First-principles data

[LDA] trigonal TiSn₂Se₆ [P-3m1], neutral interstitial lithium, 36-atom simulation cell: calculated gap between filled and empty levels = 0.000 eV
[GGA-PBEsol] tetragonal K₂MgH₂F₂(001) slab [I4/mmm], film thickness 19.9 Å: surface energy = 0.1 J/m2
[rev-vdW-DF2] trigonal Ge₅Si₃ [P3m1], neutral germanium vacancy (site 4 of 5), 32-atom simulation cell: calculated gap between filled and empty levels = 0.000 eV
[HSE06@PBE] 3R-MoTe2 [R3m], sheet, 2 layers: calculated band gap = 1.5 eV [experiment: MoTe2 (P63/mmc): optical gap 1.07 eV (film, 2 layers, room-temperature photoluminescence)]
[GGA-PBE] khatyrkite (Al₂Cu), (100) surface plane, film thickness 9.1 Å: work function = 4.1 eV
[MACE-MPA-0 (machine-learned potential)] orthorhombic ZrPtSi₂(100) slab [Pmn2₁], film thickness 6.1 Å: surface energy = 1.2 J/m2
[GGA-PBEsol] Li6VBr2Cl6 [Fm-3m]: magnetic moment = 0.2 μB/atom
[MACE-MPA-0 (machine-learned potential)] monoclinic In₃Ga₂N₂As₃ [Cm]: shear modulus (Hill average) = 26.68 GPa, Young's modulus (Hill average) = 70.71 GPa, highest zone-centre vibration of the computed cell = 506.2 cm⁻¹
[GGA-PBE] trigonal PtCu₂ [P-3m1], platinum-site nickel, substituted fraction x = 1/9: lattice constant a = 2.680 Å, lattice constant c = 6.388 Å, mean distance from the doped site to its 12 nearest neighbours = 2.653 Å, change in volume per atom = -1.499 %
[revPBE+D3(BJ)] cubic InN(110) slab, film thickness 7.1 Å (remark: doubtful: it includes the strain energy of another functional's geometry): surface energy = 1.8 J/m2
[MACE-MPA-0+D3(BJ) (machine-learned potential)] Ba2SrSi6N2O12 [P3]: formation energy = -2.9 eV/atom
[LAK] rhombohedral BiI₃, free-standing 2D crystal, 2-layer: calculated band gap = 2.9 eV [experiment: BiI3 (6-layer polytype, R-3): band gap 2.8 eV (film, 1 layer, scanning tunnelling spectroscopy)]